Calculated properties

| Crystal | Space group | Case | Method | Result | experimental value |
|---|---|---|---|---|---|
| trigonal Pd-Au-Ag-In compound PdAu6AgIn2 | P3m1 | at 2 GPa | PBE | lattice constant a 4.533 Å; lattice constant c 11.39 Å; density 13.31 g/cm³; mean distance to the nearest neighbour 2.740 Å; shortest distance from Pd to its first shell of neighbours 2.754 Å; longest distance from Pd to its first shell of neighbours 3.145 Å | - |
| hexagonal chromium manganese nickel arsenide CrMnNi2As2 | P-62m | (0001)-plane biaxial strain: +1.5% | PBEsol | lattice constant a 6.188 Å; lattice constant c 7.024 Å; density 8.003 g/cm³; mean distance to the nearest neighbour 2.392 Å; shortest distance from Mn to its first shell of neighbours 2.508 Å; longest distance from Mn to its first shell of neighbours 2.800 Å | - |
| monoclinic ZrSnAs2I2 | P2/m | (100)-plane biaxial strain: +2% | PBE+D3(BJ) | lattice constant a 6.429 Å; lattice constant b 3.978 Å; lattice constant c 7.032 Å; density 5.667 g/cm³; mean distance to the nearest neighbour 2.782 Å; shortest distance from Zr to its first shell of neighbours 2.715 Å | - |
| rhombohedral ordered Ge0.2Si0.8C | R3m | - | rev-vdW-DF2 | lattice constant a 2.942 Å; lattice constant c 47.14 Å; density 3.454 g/cm³; mean distance to the nearest neighbour 1.785 Å | - |
| trigonal InAl2BN4 | P3m1 | - | r2SCAN | lattice constant a 3.094 Å; lattice constant c 10.15 Å; density 4.647 g/cm³; mean distance to the nearest neighbour 1.788 Å | - |
| rhombohedral Ca-Co-Bi compound Ca2Co10Bi3 | R3m | - | PBE | lattice constant a 5.114 Å; lattice constant c 62.79 Å | - |
| Cu2WS2Se2 | - | sheet | PBE | lattice constant a 7.692 Å; lattice constant b 7.978 Å; mean distance to the nearest neighbour 2.303 Å; height between the outermost atoms 2.718 Å; shortest distance from Se to its first shell of neighbours 2.381 Å; longest distance from Se to its first shell of neighbours 2.461 Å | - |
| NiAs-type NiSe | - | at 5 GPa | r2SCAN | lattice constant a 3.613 Å; lattice constant c 5.182 Å; density 7.804 g/cm³; mean distance to the nearest neighbour 2.456 Å; shortest distance from Ni to its first shell of neighbours 2.456 Å; longest distance from Ni to its first shell of neighbours 2.591 Å | NiSe (NiAs type, P63/mmc) at ambient pressure: a = 3.66, c = 5.36 Å; NiSe (hexagonal, P63/mmc) at ambient pressure: density = 7.2 g/cm³ (298 K) |
| monoclinic indium gallium aluminum nitride InGa2Al2N5 | Cm | +1.6% [001] uniaxial strain | PBEsol | lattice constant a 16.69 Å; lattice constant b 3.187 Å; lattice constant c 4.603 Å; density 5.339 g/cm³; mean distance to the nearest neighbour 1.929 Å; shortest distance from In to its first shell of neighbours 2.122 Å | - |
| ordered W0.5Mo0.5O3 | - | sheet | PBE | lattice constant a 3.709 Å; lattice constant b 3.862 Å; mean distance to the nearest neighbour 1.774 Å; height between the outermost atoms 6.405 Å; shortest distance from O to its first shell of neighbours 1.671 Å | - |
| orthorhombic tungsten molybdenum silicide W2MoSi6 | C222 | (100)-plane biaxial strain: +2.4% | PBE | lattice constant a 4.563 Å; lattice constant b 8.197 Å; lattice constant c 6.797 Å; density 8.259 g/cm³; mean distance to the nearest neighbour 2.618 Å; shortest distance from Mo to its first shell of neighbours 2.625 Å | - |
| monoclinic palladium nickel germanide PdNi3Ge4 | Pm | at 4.5 GPa | PBE | lattice constant a 5.459 Å; lattice constant b 3.483 Å; lattice constant c 5.903 Å; density 8.479 g/cm³; mean distance to the nearest neighbour 2.377 Å; shortest distance from Ni to its first shell of neighbours 2.313 Å | - |
| orthorhombic Ag-Cu-Sn compound AgCu2Sn | Pmn2_1 | (001)-plane biaxial strain: +1% | PBEsol | lattice constant a 4.482 Å; lattice constant b 5.075 Å; lattice constant c 5.462 Å; density 9.455 g/cm³; mean distance to the nearest neighbour 2.708 Å; shortest distance from Cu to its first shell of neighbours 2.687 Å | - |
| trigonal V4CN3 | P3m1 | at 3 GPa | r2SCAN | lattice constant a 3.020 Å; lattice constant c 10.81 Å; density 5.016 g/cm³; mean distance to the nearest neighbour 1.877 Å; shortest distance from C to its first shell of neighbours 1.898 Å; longest distance from C to its first shell of neighbours 1.924 Å | - |
| P | Cmce | +1.6% biaxial strain in the (010) plane | PBE+D3(BJ) | lattice constant a 3.380 Å; lattice constant b 10.17 Å; lattice constant c 4.231 Å; density 2.829 g/cm³; mean distance to the nearest neighbour 2.248 Å; shortest distance from P to its first shell of neighbours 2.248 Å | P (Cmce): a = 3.316, b = 10.484, c = 4.379 Å (293 K, diffraction, on the paper's own axes); unstrained P (black, orthorhombic, Cmce): density = 2.7 g/cm³ |
| MnSnNP | P3m1 | +1% uniaxial strain along [1-100] | PBEsol | lattice constant a 3.344 Å; lattice constant c 6.709 Å; density 5.624 g/cm³; mean distance to the nearest neighbour 2.038 Å; shortest distance from P to its first shell of neighbours 2.196 Å; longest distance from P to its first shell of neighbours 2.198 Å | - |